First-principles data

1. Co₂CuPt (No. 164): r²SCAN (remark: the magnetic order is undecided) maximum local moment m_max 2.11 μ_B, J_s 1.02 T, magnitude of the spin polarization at the Fermi level 67 %, lowest energy among non-FM spin configurations, referenced to FM 1 meV per magnetic atom
2. monoclinic gadolinium oxide: r²SCAN (remark: the magnetic order is undecided) maximum local moment m_max 6.85 μ_B, J_s 0.00 T, lowest energy among non-FM spin configurations, referenced to FM -4 meV per magnetic atom
3. C₃Gd₂N₆ (No. 12): r²SCAN maximum local moment m_max 6.89 μ_B, J_s 0.00 T, lowest energy among non-FM spin configurations, referenced to FM -2 meV per magnetic atom
4. LuMg₂ (No. 129): r²SCAN (remark: the magnetic order is undecided) maximum local moment m_max 0.17 μ_B, J_s 0.05 T, magnitude of the spin polarization at the Fermi level 25 %, lowest energy among non-FM spin configurations, referenced to FM 1 meV per magnetic atom
5. Nb₄NiSiSn₂ (No. 140): r²SCAN (remark: the magnetic order is undecided) maximum local moment m_max 0.25 μ_B, J_s 0.02 T, magnitude of the spin polarization at the Fermi level 17 %, lowest energy among non-FM spin configurations, referenced to FM 1 meV per magnetic atom
6. NiPt₂Zn (No. 123): r²SCAN maximum local moment m_max 0.90 μ_B, J_s 0.26 T, magnitude of the spin polarization at the Fermi level 38 %, lowest energy among non-FM spin configurations, referenced to FM 6 meV per magnetic atom
7. B2 iron rhodium (No. 221): r²SCAN+rVV10 maximum local moment m_max 3.42 μ_B, J_s 1.94 T, magnitude of the spin polarization at the Fermi level 82 %, lowest energy among non-FM spin configurations, referenced to FM 25 meV per magnetic atom [observed: ordered moment 3.3 μB (CsCl type, for Fe, antiferromagnetic phase, neutron diffraction), saturation moment per atom 1.85 μB (CsCl-type, polycrystal, 52.0 at.% Rh; high-temperature ferromagnetic phase, extrapolated to 0 K, magnetization)]
8. Co₂Ge₂Pr (No. 139): r²SCAN (remark: 4f moments left out) maximum local moment m_max 1.12 μ_B, J_s 0.00 T, magnitude of the spin polarization at the Fermi level 0.0 %, lowest energy among non-FM spin configurations, referenced to FM -30 meV per magnetic atom
9. MgNdSn (No. 62): r²SCAN (remark: 4f moments left out) maximum local moment m_max 0.26 μ_B, J_s 0.10 T, magnitude of the spin polarization at the Fermi level 26 %, lowest energy among non-FM spin configurations, referenced to FM 21 meV per magnetic atom [observed: MgNdSn (I4/mmm): ordered moment 3.4 μB (for Nd, 2 K, neutron powder diffraction)]
10. CeNbSi (No. 129): r²SCAN maximum local moment m_max 1.08 μ_B, J_s 0.27 T, magnitude of the spin polarization at the Fermi level 64 %, lowest energy among non-FM spin configurations, referenced to FM 7 meV per magnetic atom
11. B₆Co₂₀Ga₃ (No. 225): r²SCAN maximum local moment m_max 1.56 μ_B, J_s 0.97 T, magnitude of the spin polarization at the Fermi level 48 %, lowest energy among non-FM spin configurations, referenced to FM 52 meV per magnetic atom
12. CePdBi2 (P4/nmm): r²SCAN maximum local moment m_max 1.00 μ_B, J_s 0.00 T, magnitude of the spin polarization at the Fermi level 0.0 %, lowest energy among non-FM spin configurations, referenced to FM -9 meV per magnetic atom
13. AlPtTi (No. 194): r²SCAN maximum local moment m_max 0.40 μ_B, J_s 0.00 T, magnitude of the spin polarization at the Fermi level 0.0 %, lowest energy among non-FM spin configurations, referenced to FM -5 meV per magnetic atom
14. BeSiSr (No. 74): r²SCAN maximum local moment m_max 0.04 μ_B, J_s 0.04 T, magnitude of the spin polarization at the Fermi level 24 %, lowest energy among non-FM spin configurations, referenced to FM 4.2 meV per magnetic atom
15. Ni₂Tb₅Te₂ (No. 63): r²SCAN (remark: 4f moments left out; the magnetic order is undecided) maximum local moment m_max 0.07 μ_B, J_s 0.02 T, magnitude of the spin polarization at the Fermi level 11 %, lowest energy among non-FM spin configurations, referenced to FM 3 meV per magnetic atom
16. Co2P (Pnma): r²SCAN maximum local moment m_max 1.23 μ_B, J_s 0.00 T, magnitude of the spin polarization at the Fermi level 0.0 %, lowest energy among non-FM spin configurations, referenced to FM -29 meV per magnetic atom